{"formula": "Co4PtRh3", "sg": "R3m", "case": "at 10 GPa", "xc": "r2SCAN", "volume [Å^3/atom]": 12.3}
{"formula": "MnFe2Si3", "sg": "Cmmm", "xc": "HSE06", "remark": "doubtful", "volume [Å^3/atom]": 13.9}
{"formula": "C1 Si8 Sn1", "sg": "R3m", "xc": "PBEsol", "volume [Å^3/atom]": 19.2}
{"formula": "Co6 W7", "sg": "R-3m", "case": "-2.4% biaxial strain parallel to (10-10)", "xc": "PBEsol", "volume [Å^3/atom]": 12.5}
{"formula": "YSn2", "sg": "Cmcm", "xc": "PET-MAD-S 1.6 (machine-learned potential)", "volume [Å^3/atom]": 26.3}
{"formula": "As1 Hf1 O6 Sr2", "sg": "P21/c", "xc": "r2SCAN", "volume [Å^3/atom]": 12.9}
{"formula": "Bi2 Ca1 Hg2 Na2", "sg": "R-3m", "xc": "r2SCAN", "volume [Å^3/atom]": 30.0}
{"formula": "Sc2SiSe", "sg": "R-3m", "case": "-1.5% uniaxial strain along [11-20]", "xc": "r2SCAN", "volume [Å^3/atom]": 20.6}
{"formula": "Pd2NiSn4", "sg": "R-3m", "xc": "PBEsol", "volume [Å^3/atom]": 19.9}
{"formula": "MgNiSn2O6", "sg": "R3", "case": "spins alternating (10-10) planes", "xc": "PBEsol", "volume [Å^3/atom]": 11.2}
{"formula": "TlSe-type InGaSe2", "sg": "I4/mcm", "xc": "BEEF-vdW", "volume [Å^3/atom]": 27.7}
{"formula": "As1 In6 N4 P1", "sg": "P3m1", "xc": "PBEsol", "volume [Å^3/atom]": 18.8}
{"formula": "Hf1 Mn1 Ni1 Rh1", "sg": "F-43m", "xc": "WC", "volume [Å^3/atom]": 14.5}
{"formula": "Ge6Se5Te", "sg": "C2/m", "case": "+1.5% uniaxial strain along [100]", "xc": "r2SCAN", "volume [Å^3/atom]": 23.6}
{"formula": "C8H4N2", "sg": "P21/c", "case": "at 0.5 GPa", "xc": "r2SCAN+D3(BJ)", "volume [Å^3/atom]": 10.5, "experiment": "C8H4N2 (P21/c) at ambient pressure: volume = 11.77 Å³/atom (293 K, diffraction)"}
{"formula": "Ag1 Au3 Cu1 Sn3", "sg": "P3m1", "xc": "PBEsol", "volume [Å^3/atom]": 20.7}
{"formula": "Ir4Pt6Ni2CuAu3", "sg": "P1", "case": "at 3 GPa", "xc": "CHGNet 0.3.0 (machine-learned potential)", "volume [Å^3/atom]": 14.9}
{"formula": "Ni2 Si2 Zr1", "sg": "I4/mmm", "case": "-1% biaxial strain parallel to (100)", "xc": "HSE06", "volume [Å^3/atom]": 13.4, "experiment": "unstrained Ni2 Si2 Zr1 (I4/mmm): volume = 13.61 Å³/atom (diffraction)"}
{"formula": "Cr3Ge", "sg": "P63/mmc", "xc": "PBEsol", "volume [Å^3/atom]": 11.8}
{"formula": "Br4 Ge1 K2", "sg": "I4/mmm", "xc": "MS0", "volume [Å^3/atom]": 35.6}
{"formula": "beta-manganese(II) pyrovanadate", "case": "-1.6% biaxial strain parallel to (001)", "xc": "GAM", "volume [Å^3/atom]": 13.3, "experiment": "unstrained Mn2V2O7 (C2/m): volume = 12.85 Å³/atom (diffraction)"}
{"formula": "C3 Si7", "sg": "Cm", "case": "+2.4% biaxial strain parallel to (001)", "xc": "GFN1-xTB (tight binding)", "volume [Å^3/atom]": 15.4}
{"formula": "As1 F1 Mg1 O4 Pb1", "sg": "C2/c", "xc": "r2SCAN", "volume [Å^3/atom]": 13.3}
{"formula": "Co2 Ni1 Rh1 W2", "sg": "C2", "xc": "HSE06", "volume [Å^3/atom]": 12.5}